DFT results

PdCo$_{8}$ (space group I4/mmm, no. 139), +3% biaxial strain in (001), no Poisson relaxation / SevenNet-0 (machine-learned potential) (remark: without LO-TO splitting) / highest-frequency Γ mode without LO–TO splitting: 230 cm-1
Sn2ZrSe6 (space group R-3), -3.6% biaxial strain in the (0001) plane / r2SCAN+D3(BJ) / a: 6.394 angstrom / unit-cell parameter c: 19.23 angstrom / crystal density: 5.871 g/cm³ / average nearest-neighbour interatomic distance: 2.681 angstrom / distance from selenium to the closest atom in its first coordination shell: 2.680 angstrom / maximum first-shell bond length around selenium: 2.689 angstrom
GaAl$_{4}$N$_{2}$P$_{3}$ (space group I$\bar{4}$m2, no. 119) / LAK (remark: doubtful: it includes the strain energy of another functional's geometry) / heat of formation: -0.8 eV atom⁻¹
CaHgO$_{2}$ (space group P6$_{3}$/mmc, no. 194) / MACE-MPA-0 (machine-learned potential) / bulk modulus B: 65 GPa
CaGa2B2O7 (space group R32) / DFT-PBEsol / minimum optical phonon frequency ω$_{min}$ at the Γ point (imaginary modes negative): -68.05 cm-1 / average ε$_{∞}$: 2.747 / directionally averaged long-wavelength refractive index: 1.657 / refractive index difference n$_{e}$ − n$_{o}$: -0.049
BaCaCdSe3 (space group Cmcm), on the lattice of BaCaCdS3 / DFT-r2SCAN (remark: without LO-TO splitting) / highest-frequency Γ mode without LO–TO splitting: 252 cm-1
MgIrZn2 (space group I4/mmm) / PET-MAD-S 1.6 (machine-learned potential) / elastic stiffness coefficient c$_{44}$: 86.11 GPa / ν$_{H}$: 0.296 / polycrystalline longitudinal sound velocity: 4.496 km/s / shear sound speed (polycrystalline): 2.421 km/s / Debye temperature Θ$_{D}$ from the average sound velocity: 331.6 K
rock salt strontium oxide (space group Fm$\bar{3}$m, no. 225), uniaxially strained by -0.5% along [110] / DFT-r2SCAN / volume per atom: 17 Å³/atom; vs expt.: unstrained SrO (Fm-3m): volume 17.18 Å³/atom (diffraction)
TiVGe (space group P4/nmm, no. 129) / SevenNet-0 (machine-learned potential) / volume per atom: 15 Å³/atom
LiAgAl$_{2}$Te$_{4}$ (space group I$\bar{4}$, no. 82) / HSEsol / Debye temperature Θ$_{D}$ from the average sound velocity: 200.0 K
Cs$_{2}$AuBr (space group P4/mmm, no. 123), fixed Cs$_{2}$AuCl cell / DFT-r2SCAN (remark: without LO-TO splitting) / highest-frequency Γ mode without LO–TO splitting: 90 cm-1
HfZrLiZn (space group P4mm) / DFT-PBEsol / elastic stiffness coefficient c$_{13}$: 75.73 GPa / elastic stiffness coefficient c$_{33}$: 103.5 GPa / elastic stiffness coefficient c$_{44}$: 51.34 GPa / Drude plasma energy ħω_p averaged over directions: 3.753 eV / ω$_{p}$ (basal plane): 3.673 eV / ħω_p,c: 3.909 eV
Mg$_{5}$S$_{3}$SeTe (space group Imm2, no. 44), pressure: 1 GPa / DFT-r2SCAN / a: 4.154 angstrom / lattice constant b: 4.154 angstrom / unit-cell parameter c: 28.84 angstrom / crystal density: 2.831 g/cm³ / average nearest-neighbour interatomic distance: 2.497 angstrom / distance from tellurium to the closest atom in its first coordination shell: 2.720 angstrom
Na$_{3}$SrCa$_{2}$AsSb$_{2}$ (space group Amm2, no. 38) / PET-OMat-S (machine-learned potential) / shear sound speed (polycrystalline): 2.536 km/s / Debye temperature Θ$_{D}$ from the average sound velocity: 272.2 K
SrAu2Cd (space group R-3m) / DFT-PBEsol / minimum optical phonon frequency ω$_{min}$ at the Γ point (imaginary modes negative): 54.51 cm-1 / phonon-limited basal-plane resistivity at 300 K: 8.587 micro-ohm cm / phonon-limited resistivity along the c axis at 300 K: 29.62 micro-ohm cm / electron-phonon coupling strength λ: 0.369 / electronic mean free path ℓ at 300 K: 12.29 nm
Si3GeTe4I4 (space group P1), -1.5% biaxial strain in the (010) plane / r2SCAN+D3(BJ) / minimum optical phonon frequency ω$_{min}$ at the Γ point (imaginary modes negative): 29.96 cm-1